{"compound": "B1 chromium nitride", "method": "DFT (PBE)", "remark": "not the ground state", "density of states N(E) averaged over approximately E_F ± 0.2 eV [states/eV per atom]": 0.813, "average Fermi velocity [10⁵ m/s]": 2.233, "spin polarization P close to the Fermi level [%]": 78.44, "largest on-site spin moment [Bohr magnetons]": 2.957, "measured": "ordered moment = 2.4 μB (for Cr, in the orthorhombic phase below the Néel point, by neutron diffraction)"}
{"compound": "nickelskutterudite (NiAs3)", "method": "SevenNet-l3i5 (machine-learned potential)", "frequency of the lowest Γ-point optical mode (negative values denote imaginary frequencies) [cm^-1]": 73.30}
{"compound": "W3MoS4Te4", "space_group": "P3m1", "system": "+2% biaxial strain in the (0001) plane", "method": "rev-vdW-DF2", "strain perpendicular to the (0001) plane [%]": -1.073}
{"compound": "ordered Mg0.4Zn0.6O", "space_group": "No. 160", "system": "-1.6% biaxial strain in the (0001) plane", "method": "DFT (PBE)", "volume per atom [Å^3/atom]": 12.1}
{"compound": "CrTa5C3N3", "space_group": "No. 44", "method": "PET-OMat-S (machine-learned potential)", "remark": "without LO-TO splitting", "top zone-centre optical mode [cm^-1]": 754}
{"compound": "L12 Pt3Ni", "space_group": "No. 221", "method": "rev-vdW-DF2", "volume per atom [Å^3/atom]": 14.3}
{"compound": "titanium dioxide", "space_group": "No. 225", "system": "on the lattice of HfO2", "method": "DFT (PBE)", "hole conductivity effective mass (directional harmonic mean) [m0]": 0.568, "measured": "unstrained TiO2 (anatase, I41/amd): hole mass = 0.8 m_e (298 K)"}
{"compound": "CuTe2Cl", "system": "isolated sheet, +2.4% biaxial strain in its plane", "method": "HSE06+D3(BJ)", "VBM depth below vacuum [eV]": 6.00}
{"compound": "hydrogen bromide", "space_group": "No. 107", "method": "rev-vdW-DF2", "calculated band-gap energy [eV]": 3.93}
{"compound": "tetragonal zirconium oxysulfide", "space_group": "No. 129", "system": "-1.5% biaxial strain in the (001) plane", "method": "DFT (PBE)", "volume per atom [Å^3/atom]": 13.6, "measured": "unstrained ZrOS (P213): volume = 15.40 Å³/atom (diffraction)"}
{"compound": "TaMoS4", "system": "sheet", "method": "DFT (r2SCAN)", "WF [eV]": 6.10}
{"compound": "ordered Ga0.5Al0.5As", "space_group": "No. 156", "method": "GFN1-xTB (tight binding)", "bulk modulus B [GPa]": 61}
{"compound": "InBN2", "space_group": "No. 187", "system": "on the lattice of GaBN2", "method": "DFT-LDA", "density of states N(E) averaged over approximately E_F ± 0.2 eV [states/eV per atom]": 0.156, "average Fermi velocity [10⁵ m/s]": 3.779}
{"compound": "lutetium fluoride", "space_group": "No. 164", "system": "+4.5% shear strain between [1-100] and [11-20]", "method": "DFT (PBEsol)", "remark": "without LO-TO splitting", "top zone-centre optical mode [cm^-1]": 463, "measured": "unstrained LuF3 (Pnma): highest zone-centre phonon = 528 cm⁻¹ (295 K, polarized Raman)"}
{"compound": "C14 HfFe2", "space_group": "P63/mmc", "method": "CHGNet 0.3.0 (machine-learned potential)", "volume per atom [Å^3/atom]": 14.2}
{"compound": "CuZrSi2", "space_group": "No. 129", "system": "-2% biaxial strain in the (001) plane", "method": "DFT (PBEsol)", "volume per atom [Å^3/atom]": 14.8}
{"compound": "ordered Sc0.75Al0.25N", "space_group": "No. 47", "system": "+1.5% biaxial strain in the (100) plane", "method": "GW (G0W0@PBEsol)", "calculated band-gap energy [eV]": 1.27}
{"compound": "Lu", "space_group": "P63/mmc", "method": "DFT (PBEsol)", "remark": "without LO-TO splitting", "top zone-centre optical mode [cm^-1]": 126}
{"compound": "InSbS4", "space_group": "Cmmm", "system": "at 6 GPa", "method": "PBE+D3(BJ)", "calculated band-gap energy [eV]": 0.00}
{"compound": "tungsten sulfoselenide", "space_group": "No. 164", "method": "PBE+D3(BJ)", "remark": "doubtful", "effective mass of electrons [m0]": 0.44}
{"compound": "ScCu3In2O6", "space_group": "C2/m", "method": "DFT (PBEsol)", "volume per atom [Å^3/atom]": 13.3}
{"compound": "ordered InP0.5As0.5", "space_group": "No. 115", "system": "at 2 GPa", "method": "GW (G0W0@PBE)", "calculated band-gap energy [eV]": 0.79}
{"compound": "zirconium disulfide", "system": "isolated sheet, +2% biaxial strain in its plane", "method": "SevenNet-0+D3(BJ) (machine-learned potential)", "strain energy [meV atom⁻¹]": 7.767, "average in-plane stress (tensile positive) [N/m]": 1.562}
{"compound": "WTiO5", "space_group": "No. 38", "system": "-1.2% biaxial strain in the (001) plane", "method": "DFT (r2SCAN)", "longest O–X distance (X = first-shell neighbor) [Å]": 2.032, "strain perpendicular to the (001) plane [%]": 0.882}
{"compound": "La2CrO4", "space_group": "I4/mmm", "method": "DFT (PBE)", "E_form [eV atom⁻¹]": -2.79}
{"compound": "ordered Ba0.5Sr0.5ZrO3", "space_group": "No. 123", "system": "+1% biaxial strain in the (001) plane", "method": "DFT (PBEsol)", "strain energy [meV atom⁻¹]": 3.023, "average in-plane normal stress (+ tensile, − compressive) [GPa]": 3.545}
{"compound": "NbAg3S4", "space_group": "No. 215", "method": "DFT (PBE)", "frequency of the lowest Γ-point optical mode (negative values denote imaginary frequencies) [cm^-1]": 42.13}
{"compound": "NiFe2", "space_group": "No. 63", "method": "SevenNet-l3i5 (machine-learned potential)", "E_form [eV atom⁻¹]": -0.05}
{"compound": "SnBeCTe", "space_group": "No. 24", "method": "DFT (PBEsol)", "E_form [eV atom⁻¹]": 0.48}
{"compound": "rutile tin dioxide", "space_group": "No. 136", "system": "-1.6% biaxial strain in the (001) plane", "method": "DFT (r2SCAN)", "volume per atom [Å^3/atom]": 11.8, "measured": "unstrained SnO2 (P42/mnm): volume = 11.92 Å³/atom (diffraction)"}
{"compound": "VAsCl", "space_group": "No. 38", "method": "PBE+D3(BJ)", "net magnetization [μB/atom]": 0.00}
{"compound": "Fe3Pd", "space_group": "No. 166", "method": "DFT (PBEsol)", "D_calc [g cm⁻³]": 9.138, "average nearest-neighbor distance [Å]": 2.496, "a-axis length [Å]": 2.667, "unit-cell edge length c [Å]": 24.25, "avg. NN distance at the Fe site (12 neighbors) [Å]": 2.589}